DFT results

Task: estimate the r2SCAN result for interstitial C in Fe2TiSi (space group Fm-3m).
Answer: binding energy of an extra carbon atom to the host lattice -3.77 eV, ΔV on adding one C atom 11.8 Å³ and change in total magnetization of the cell upon insertion of one C atom 2 Bohr magnetons

Task: estimate the the study of a defect in HSE06 (with r2SCAN's lattice and size correction) result for a missing O atom (VO) in monoclinic Na$_{2}$Cd$_{3}$SnO$_{6}$ (space group C2/m).
Answer: donor ionisation energy E$_{C}$ − E$_{D}$ calculated with HSE06 0.14 eV

Task: estimate the r2SCAN result for tetragonal Mg$_{2}$Ti$_{3}$Pd$_{17}$Au$_{6}$ (space group P4/mmm).
Answer: formation energy per atom -0.47 eV atom⁻¹

Q: What does r2SCAN+rVV10 give for orthorhombic CsPrTeCl$_{2}$ (space group Pnma)?
A: The vertical energy gap from the conduction band edge to the next band up is 0.07 eV, the minimum VB1–VB2 splitting over states near the VBM is 0.00 eV, the lowest hole effective mass in any crystal direction is 0.38 m₀, the hole effective mass in the heaviest direction is 18.38 m₀, the splitting between the spin-up and spin-down valence band maxima is 0.00 eV and the splitting between the top two valence bands at the VBM is 0.05 eV.

Q: What does r2SCAN give for trigonal Ca$_{3}$MgSnTe$_{5}$ (space group P3m1)?
A: The formation energy per atom is -1.38 eV atom⁻¹.

Q: What does r2SCAN+rVV10 give for tetragonal KAlSi$_{2}$S$_{6}$ (space group I4/mcm)?
A: The bulk modulus B is 20 GPa.

Task: estimate the r2SCAN result for tetragonal Ta$_{5}$W$_{17}$GeSb (space group P4mm).
Answer: G-modulus 112 GPa and modulus of elasticity in tension 297 GPa

Task: estimate the r2SCAN result for cubic Sc$_{2}$OsGa (110) (space group Fm$\bar{3}$m) (remark: on (110), C next to Sc, H to Os and Sc).
Answer: r2SCAN E$_{act}$ for surface dissociation of CH$_{4}$ (gas-phase initial state) 0.43 eV, r2SCAN E$_{act}$ for CH$_{4}$_ads dissociation 0.57 eV and r2SCAN transition-state energy for CH$_{4}$ dissociation 0.43 eV

Q: What does HSE06 give for monoclinic Ca$_{4}$AlTaO$_{8}$ (space group P2$_{1}$/c)?
A: The calculated smallest direct band-gap energy E$_{g}$,dir is 5.28 eV and the calculated SOC-corrected band gap is 5.27 eV.

Task: estimate the r2SCAN+rVV10 result for monoclinic CdS (space group C2/m).
Answer: volume 27.3 Å³ per atom
In experiments on CdS (F-43m), the volume is 24.81 Å³/atom (diffraction).

Task: estimate the r2SCAN result for orthorhombic LiCdInO$_{3}$ (space group Imm2).
Answer: magnetic moment per atom 0.00 μB/atom

Q: What does r2SCAN give for orthorhombic Zn$_{2}$GaO$_{2}$(BO$_{3}$) (space group Pbam) (remark: with most of the surface rearranged)?
A: The ⟨γ⟩_Wulff is 1.11 J/m^2, the Wulff area fraction of the main facet family is 36 %, the flatness of the Wulff construction is 1.46, the equilibrium crystal shape (ECS) elongation is 1.41, the sphericity of the Wulff shape is 0.86 and the formation energy of a 5-nanometer particle is -1.942 eV atom⁻¹.

Q: What does r2SCAN give for rhombohedral Na$_{2}$SiB$_{3}$ (space group R$\bar{3}$m)?
A: The volume is 14.7 Å³ per atom.

Task: estimate the DD-r2SCANH with spin-orbit coupling result for scheelite-type ZrGeO$_{4}$.
Answer: calculated energy gap 6.68 eV

Q: What does r2SCAN give for orthorhombic Hf$_{5}$Ir$_{2}$Cu$_{3}$AlSn$_{4}$ (space group Imm2)?
A: The magnetic moment per atom is 0.00 μB/atom.

Task: estimate the r2SCAN result for orthorhombic Ag$_{3}$As$_{2}$O$_{7}$ (010) (space group Pnma).
Answer: E$_{surf}$ 0.51 J/m^2

Q: What does r2SCAN give for monoclinic CaCoSi$_{2}$ (100) (space group P2$_{1}$/m) (remark: on (100), nearest to Ca and Si)?
A: The r2SCAN E$_{act}$ for surface dissociation of NH$_{3}$ (gas-phase initial state) is 0.07 eV, the r2SCAN E$_{act}$ for NH$_{3}$_ads dissociation is 0.94 eV, the r2SCAN transition-state energy for NH$_{3}$ dissociation is 0.07 eV and the r2SCAN dissociative adsorption energy of NH$_{3}$ (adjacent fragments) is -1.09 eV.

Q: What does r2SCAN give for orthorhombic RbY$_{12}$Ge$_{10}$Te$_{2}$ (space group Cmmm)?
A: The ρ is 5.72 g/cc, the cohesive energy per atom is 4.78 eV atom⁻¹ and the DOS at the Fermi level is 0.481 per eV per atom.

Q: What does r2SCAN give for Ru5ZnAl7 (space group P4/nmm)?
A: The root mean square Fermi velocity is 5.92 10⁵ m/s, the a-axis plasma frequency is 4.97 eV, the Drude plasma frequency for E ∥ b is 4.97 eV and the Drude plasma frequency for E ∥ c is 1.28 eV.

Task: estimate the r2SCAN result for the (20-1) surface of PbGe12Si11O48 (space group C2).
Answer: E$_{surf}$ 1.00 J/m^2

Q: What does r2SCAN+rVV10 give for Sr2YBiO6 (space group P21/c)?
A: The G-modulus is 69 GPa and the modulus of elasticity in tension is 177 GPa.

Q: What does r2SCAN give for monoclinic TiV$_{7}$O$_{16}$ (space group Pm)?
A: The magnetic moment per atom is 0.29 μB/atom.

Q: What does r2SCAN+rVV10 give for orthorhombic AgAsSe (space group Pnma)?
A: The volume is 25.1 Å³ per atom.

Task: estimate the the study of doping limits (r2SCAN, against HSE06's band edges) result for monoclinic LiP$_{3}$H$_{2}$ (space group P2$_{1}$/c).
Answer: n-type Fermi-level limit below E$_{C}$ 0.50 eV, p-type doping limit above the VBM 0.40 eV and minimum of the electron and hole doping limits 0.40 eV

Q: What does r2SCAN+rVV10 give for YBi22MoAs8Se24 (space group P1)?
A: The volume is 29.2 Å³ per atom.

Q: What does r2SCAN+rVV10 give for K3NbTeS3 (space group P1)?
A: The G-modulus is 8 GPa and the modulus of elasticity in tension is 21 GPa.

Q: What does r2SCAN give for KNa3B32P36 (space group P-4m2)?
A: The ρ is 2.82 g/cc, the energy relative to the most stable decomposition products is 30 meV/atom and the cohesive energy per atom is 4.95 eV atom⁻¹.

Q: What does r2SCAN+rVV10 give for hexagonal WMoSe$_{2}$S$_{2}$ (space group P$\bar{6}$m2)?
A: The bulk modulus B is 52 GPa.

Task: estimate the r2SCAN result for tetragonal CuCdBeGaTe$_{4}$ (102) (space group I$\bar{4}$).
Answer: E$_{surf}$ 0.36 J/m^2

Q: What does r2SCANh give for monoclinic KCuU$_{2}$V$_{2}$O$_{12}$ (space group P2$_{1}$/c)?
A: The volume is 18.1 Å³ per atom.

Task: estimate the r2SCAN result for rhombohedral RbHf$_{7}$Zr$_{2}$N$_{10}$ (space group R$\bar{3}$m).
Answer: volume 12.5 Å³ per atom

Task: estimate the r2SCAN+rVV10 result for Tl2LaCl5 (space group Pnma).
Answer: G-modulus 11 GPa and modulus of elasticity in tension 30 GPa